Simulation summary

According to hybrid DFT (HSE06), SnAlLiSe₄ (I-4) has a computed energy band gap of 2.73 eV.
At the hybrid DFT (HSE06) level, MgRbCsI₄ (I4mm) shows an atomic volume of 45.8 Å³ per atom.
According to DFT (PBEsol), Al₄Ni₂CoFeIr₄Zr₄ (I-42m) ((001) in-plane biaxial strain of +3%) has a (001) out-of-plane strain of -3.981 %.
At the DFT (LDA) level, Li₄Rb₃KTe₄ (I4mm) ((001) in-plane biaxial strain of -1%) shows an electron effective mass m* of 0.23 mₑ.
At the SevenNet-l3i5 (machine-learned potential) level, Ga₂BaB₂O₇ (Cmcm) shows an atomic volume of 12.9 Å³ per atom. Measurements on it find a volume of 12.36 Å³/atom (diffraction).
According to DFT (r2SCAN), TaNO (C2/m) ((100) in-plane biaxial strain of -0.8%) has an atomic volume of 13.4 Å³ per atom. As measured, unstrained TaNO (C2/m) has a volume of 13.51 Å³/atom (diffraction).
At the GFN1-xTB (tight binding) level, silicon (Si) (C2/m) ((010) in-plane biaxial strain of +1.2%) shows a mh* (harmonic average over directions) of 0.369 mₑ, a strain-induced change in total energy of 3.012 meV atom⁻¹ and a mean biaxial stress (tension positive) of 1.725 GPa. When unstrained Si (diamond, Fd-3m) is measured, the hole mass is 0.52 m_e (300 K).
According to r²SCAN+rVV10, In2ZrSe3 (P21/m) has an atomic volume of 27.2 Å³ per atom.
At the hybrid DFT (HSE06) level, strontium metatantalate (SrTa₂O₆) (P-31m) ((10-10) in-plane biaxial strain of +1.2%) shows an atomic volume of 14.7 Å³ per atom. Experimentally, unstrained SrTa2O6 (Pnma) has a volume of 13.12 Å³/atom (diffraction).
According to PET-OMAD-S (machine-learned potential), Al₅Zn₃Sr₂ (P-4m2) (remark: without LO-TO splitting) has an ω_max(Γ) of 324 cm^-1.
At the DFT (LDA) level, Hf3FeIr2 (P4/mmm) (+2.4% biaxial strain in the (001) plane, other dimensions held) (remark: doubtful) shows a DOS near EF (about ±0.2 eV) of 0.762 states/eV per atom.
According to BEEF-vdW, Nb₇Ta₃ (C2/m) has a DOS near EF (about ±0.2 eV) of 1.455 states/eV per atom.
At the PET-OMat-S (machine-learned potential) level, AgZr₃Hf₃Sb₂ (P-62m) shows an atomic volume of 22.1 Å³ per atom.
At the hybrid DFT (HSE06) level, VTaSi (P4/nmm) (remark: doubtful: it includes the strain energy of another functional's geometry) shows a ΔEf of -0.73 eV per atom.
According to OFR2, NpAsTe (P4/nmm) has an atomic volume of 24.5 Å³ per atom.
According to rVV10, CS₁₄ (R-3m) ((0001) in-plane biaxial strain of -1.5%) has a mh* (harmonic average over directions) of 3.303 mₑ, a strain-induced change in total energy of 0.935 meV atom⁻¹ and a mean biaxial stress (tension positive) of -0.409 GPa.
According to DFT (PBEsol), TaVSiC₃ (P3m1) (uniaxial strain ε = +1% along [1-100]) has an atomic volume of 11.9 Å³ per atom.
According to DFT (PBEsol), AlPtRhRu (F-43m) (at the lattice parameters of RuCoPtAl) has an average nearest-neighbor distance ⟨dNN⟩ of 2.585 Å and a mean bond length between the Rh site and its 8 nearest neighbours of 2.585 Å.
At the hybrid DFT (HSE06) level, Pt₂Te (P6₃/mmc) shows a ΔEf of -0.31 eV per atom.
According to r²SCAN+D3(BJ)-ATM, C₅H₆N₂O₄ (P-1) (remark: doubtful) has an electron effective mass m* of 3.02 mₑ.
According to PBEsol+DMFT, Al₃Ni₂Ru (P4/mmm) has a largest persistent d-electron local moment in the paramagnet of 0.059 μB, an instantaneous d-shell moment (maximum over sites) of 1.344 μB and a quasiparticle mass renormalisation of 1.145.
At the rMS-RPBEl level, ZnAg₄Sr (P-6m2) ((0001) in-plane biaxial strain of +1%) shows a strain-induced change in total energy of 1.060 meV atom⁻¹ and a mean biaxial stress (tension positive) of 1.060 GPa.
According to hybrid DFT (HSE06), W₃HfC₂N₂ (R-3m) has a computed energy band gap of 0.00 eV.
At the HISS level, CuPt₅Co₄ (P4/mmm) ((001) in-plane biaxial strain of +1%) shows a net spin moment of 1.05 μB/atom.